Computed values

compound	space group	case	measured	functional	remark	result
tetragonal CClN	#107	under 1.5 GPa pressure	-	PET-OMAD-S+D3(BJ) (machine-learned potential)	-	second-order elastic constant C11 13.25 GPa; second-order elastic constant C12 16.61 GPa; second-order elastic constant C13 7.74 GPa; second-order elastic constant C33 105.1 GPa; second-order elastic constant C44 -1.65 GPa
trigonal Sc2N3	#164	-	-	PET-OMat-S (machine-learned potential)	-	second-order elastic constant C11 83.67 GPa; second-order elastic constant C12 255.2 GPa; second-order elastic constant C13 123.0 GPa; second-order elastic constant C33 217.4 GPa; second-order elastic constant C44 -484.5 GPa
tetragonal RuPd3Ge2Si2	#99	-	-	PET-OMat-S (machine-learned potential)	-	second-order elastic constant C11 156.1 GPa; second-order elastic constant C12 160.8 GPa; second-order elastic constant C13 123.9 GPa; second-order elastic constant C33 203.9 GPa; second-order elastic constant C44 75.50 GPa
Zn8Sn	I4/mmm	-	-	GGA-PBEsol	doubtful: the cell is unstable against strain in DFT	second-order elastic constant C11 78.34 GPa; second-order elastic constant C12 114.3 GPa; second-order elastic constant C13 46.87 GPa; second-order elastic constant C33 134.4 GPa; second-order elastic constant C44 -6.29 GPa
tetragonal Bi5SiS4	#87	-	-	PET-OMAD-S (machine-learned potential)	-	second-order elastic constant C11 83.07 GPa; second-order elastic constant C12 44.60 GPa; second-order elastic constant C13 40.91 GPa; second-order elastic constant C33 94.96 GPa; second-order elastic constant C44 -6.70 GPa
Ti2CoPd2Si4	P-3m1	-	-	MACE-MPA-0 (machine-learned potential)	-	second-order elastic constant C11 208.2 GPa; second-order elastic constant C12 127.1 GPa; second-order elastic constant C13 134.4 GPa; second-order elastic constant C33 222.3 GPa; second-order elastic constant C44 0.02 GPa
Mn5FeCo4	P4/mmm	-	-	SevenNet-l3i5 (machine-learned potential)	-	second-order elastic constant C11 170.2 GPa; second-order elastic constant C12 217.0 GPa; second-order elastic constant C13 165.9 GPa; second-order elastic constant C33 214.3 GPa; second-order elastic constant C44 170.1 GPa
hexagonal HfTa6P4	#187	-	-	HSE	doubtful: the cell is unstable against strain in DFT	second-order elastic constant C11 -545.5 GPa; second-order elastic constant C12 1104 GPa; second-order elastic constant C13 145.0 GPa; second-order elastic constant C33 332.9 GPa; second-order elastic constant C44 104.5 GPa
La2OS2	P4/nmm	-	-	MACE-MPA-0+D3(BJ) (machine-learned potential)	doubtful: the cell is unstable against strain in DFT	second-order elastic constant C11 128.2 GPa; second-order elastic constant C12 48.45 GPa; second-order elastic constant C13 44.54 GPa; second-order elastic constant C33 95.01 GPa; second-order elastic constant C44 -5.03 GPa
cubic Cd7Al	#225	-	-	PET-OMat-S (machine-learned potential)	-	second-order elastic constant C11 59.74 GPa; second-order elastic constant C12 36.11 GPa; second-order elastic constant C44 -6.06 GPa
tetragonal Pb2CdHgSe4	#121	-	-	PET-OMAD-S (machine-learned potential)	doubtful: the cell is unstable against strain in DFT	second-order elastic constant C11 46.46 GPa; second-order elastic constant C12 41.81 GPa; second-order elastic constant C13 41.22 GPa; second-order elastic constant C33 53.93 GPa; second-order elastic constant C44 -15.24 GPa
tetragonal Ti5WZn2	#139	-	-	GGA-PBEsol	doubtful: the cell is unstable against strain in DFT	second-order elastic constant C11 225.7 GPa; second-order elastic constant C12 76.68 GPa; second-order elastic constant C13 115.2 GPa; second-order elastic constant C33 153.4 GPa; second-order elastic constant C44 65.41 GPa
tetragonal YTiPt2	#123	with the lattice vectors of YHfPt2	-	PET-OMAD-S (machine-learned potential)	-	second-order elastic constant C11 138.5 GPa; second-order elastic constant C12 82.29 GPa; second-order elastic constant C13 77.08 GPa; second-order elastic constant C33 -25.78 GPa; second-order elastic constant C44 19.78 GPa
cubic Mn4C	#221	with the lattice vectors of Mn4N	-	r²SCAN	doubtful	second-order elastic constant C11 2.27 GPa; second-order elastic constant C12 -3.78 GPa
rhombohedral Al2CF2	#166	-	-	SevenNet-l3i5+D3(BJ) (machine-learned potential)	doubtful: it relaxed to a cell whose proportions differ from the given one's by over 8%	second-order elastic constant C11 370.2 GPa; second-order elastic constant C12 145.1 GPa; second-order elastic constant C13 72.39 GPa; second-order elastic constant C33 168.2 GPa; second-order elastic constant C44 -20.65 GPa
cubic Ru5Co3	#229	-	-	GGA-PBEsol	doubtful: the cell is unstable against strain in DFT	second-order elastic constant C11 142.7 GPa; second-order elastic constant C12 350.0 GPa; second-order elastic constant C44 185.7 GPa
rhombohedral SnS2	#166	with the lattice vectors of SnSe2	-	vdW-DF-cx	-	second-order elastic constant C11 76.14 GPa; second-order elastic constant C12 11.60 GPa; second-order elastic constant C13 0.14 GPa; second-order elastic constant C33 0.29 GPa; second-order elastic constant C44 5.47 GPa
cubic FePtPdCu	#216	-	-	MACE-MPA-0 (machine-learned potential)	-	second-order elastic constant C11 157.9 GPa; second-order elastic constant C12 196.4 GPa; second-order elastic constant C44 106.9 GPa
cubic V3Zn	#221	-	-	PET-OMat-S (machine-learned potential)	-	second-order elastic constant C11 141.5 GPa; second-order elastic constant C12 163.3 GPa; second-order elastic constant C44 75.18 GPa
AuCuSb	F-43m	-	-	PET-OMat-S (machine-learned potential)	-	second-order elastic constant C11 75.20 GPa; second-order elastic constant C12 88.92 GPa; second-order elastic constant C44 -6.95 GPa
rhombohedral Sb2S3	#167	-	-	MACE-MPA-0 (machine-learned potential)	doubtful: the cell is unstable against strain in DFT	second-order elastic constant C11 -4.20 GPa; second-order elastic constant C12 32.58 GPa; second-order elastic constant C13 15.81 GPa; second-order elastic constant C33 28.79 GPa; second-order elastic constant C44 -1.66 GPa
cubic HfMnRhNi	#216	-	-	PET-OMat-S (machine-learned potential)	doubtful: the cell is unstable against strain in DFT	second-order elastic constant C11 130.3 GPa; second-order elastic constant C12 154.1 GPa; second-order elastic constant C44 73.52 GPa
PdNiSn	P4/nmm	-	-	GGA-PBEsol	doubtful: the cell is unstable against strain in DFT	second-order elastic constant C11 176.1 GPa; second-order elastic constant C12 137.4 GPa; second-order elastic constant C13 131.4 GPa; second-order elastic constant C33 225.1 GPa; second-order elastic constant C44 -55.99 GPa
trigonal Hg2MgTe3	#164	-	-	PET-OMat-S (machine-learned potential)	-	second-order elastic constant C11 48.44 GPa; second-order elastic constant C12 43.98 GPa; second-order elastic constant C13 31.20 GPa; second-order elastic constant C33 61.44 GPa; second-order elastic constant C44 -35.21 GPa
tetragonal Co2AgCu3	#123	-	-	r²SCAN	doubtful: the cell is unstable against strain in DFT	second-order elastic constant C11 296.6 GPa; second-order elastic constant C12 61.57 GPa; second-order elastic constant C13 121.3 GPa; second-order elastic constant C33 193.1 GPa; second-order elastic constant C44 74.91 GPa
tetragonal TiCo2Al	#123	-	-	HSE	doubtful: differences from other cells or methods may come from unequal k-meshes, smearings or other settings	second-order elastic constant C11 187.1 GPa; second-order elastic constant C12 309.4 GPa; second-order elastic constant C13 105.7 GPa; second-order elastic constant C33 399.3 GPa; second-order elastic constant C44 116.0 GPa
tetragonal KScSe2	#127	-	-	r²SCAN	doubtful: the cell is unstable against strain in DFT	second-order elastic constant C11 47.76 GPa; second-order elastic constant C12 4.53 GPa; second-order elastic constant C13 1.92 GPa; second-order elastic constant C33 115.8 GPa; second-order elastic constant C44 -5.71 GPa
CaCu	P63/mmc	on the lattice of SrCu	-	SevenNet-l3i5 (machine-learned potential)	-	second-order elastic constant C11 42.53 GPa; second-order elastic constant C12 19.30 GPa; second-order elastic constant C13 -1.12 GPa; second-order elastic constant C33 -1.41 GPa; second-order elastic constant C44 0.77 GPa
rhombohedral LaAlO3	#167	-	C11 337 GPa (Brillouin scattering and ultrasound), C12 151 GPa (Brillouin scattering and ultrasound), C13 93 GPa (Brillouin scattering and ultrasound), C33 411 GPa (Brillouin scattering and ultrasound), C44 121 GPa (Brillouin scattering and ultrasound)	GGA-PBEsol	doubtful: the cell is unstable against strain in DFT	second-order elastic constant C11 273.8 GPa; second-order elastic constant C12 210.9 GPa; second-order elastic constant C13 97.10 GPa; second-order elastic constant C33 407.6 GPa; second-order elastic constant C44 90.96 GPa; VRH shear modulus G 81.91 GPa
trigonal Cu2TiF6	#162	-	-	r²SCAN	doubtful: the cell is unstable against strain in DFT	second-order elastic constant C11 110.6 GPa; second-order elastic constant C12 89.39 GPa; second-order elastic constant C13 93.60 GPa; second-order elastic constant C33 130.2 GPa; second-order elastic constant C44 -16.64 GPa
tetragonal Sc2S2Te	#139	-	-	SevenNet-l3i5 (machine-learned potential)	-	second-order elastic constant C11 80.48 GPa; second-order elastic constant C12 53.00 GPa; second-order elastic constant C13 25.37 GPa; second-order elastic constant C33 101.6 GPa; second-order elastic constant C44 -43.06 GPa
tetragonal Sc4Fe2O	#139	-	-	MACE-MPA-0 (machine-learned potential)	-	second-order elastic constant C11 105.2 GPa; second-order elastic constant C12 61.43 GPa; second-order elastic constant C13 45.98 GPa; second-order elastic constant C33 93.60 GPa; second-order elastic constant C44 -66.85 GPa